Simulation summary

Crystal & Space group & Case & Functional & Result & experimental value \\
\hline
ilmenite-type O$_{3}$TiZn & - & (10$\bar{1}$7) surface plane & r²SCAN & surface energy σ 0.84 J m⁻² & - \\
CaMgAu5 & I-4m2 & - & r²SCAN & bulk elastic modulus 102 GPa & - \\
TiSnO4 & P-421m & neutral Sn vacancy & r²SCAN & vacancy-induced Δμ$_{tot}$ 0.00 Bohr magnetons & - \\
ordered Mg$_{0.2}$Cd$_{0.8}$Se & I$\bar{4}$ & gap: HSE06, wavelength: 589, thickness: 500 & r²SCAN & calculated Kane energy at the minimum direct band gap 9.95 eV & - \\
AsCu$_{2}$O$_{7}$V & Cm & - & r2SCAN+U+rVV10 & volume per atom 12.2 Å³ per atom & - \\
tetragonal MoNiO$_{6}$Sr$_{2}$ & - & - & r2SCAN+U+rVV10 & ρ 5.86 g cm⁻³; signed distance to the hull of all other phases (positive above) -32 meV/atom & - \\
Ba$_{5}$Ga$_{4}$Se$_{10}$ & C2 & - & HSE06 & calculated band-gap energy 2.72 eV & - \\
PbSb2O6-type O$_{6}$Sb$_{2}$Sr & P$\bar{3}$1m & - & G₀W₀@r2SCAN & calculated G0W0 band gap 5.73 eV & band gap = 5.0 eV (powder, optical) \\
Cu$_{3}$Pt$_{2}$ & R$\bar{3}$m & - & r²SCAN & mean formation energy of a set of vacancies 1.12 eV & - \\
Ag$_{2}$Lu & I4/mmm & - & r²SCAN & shear modulus 38 GPa; Young modulus 101 GPa & - \\
Ca$_{2}$GaPt$_{2}$ & C2/c & (110) surface plane & r²SCAN & E$_{vac}$ − E$_{F}$ 2.50 eV & - \\
Nb36CrSi23 & Pmm2 & - & PBEsol & ΔE$_{f}$ -0.67 eV/atom & - \\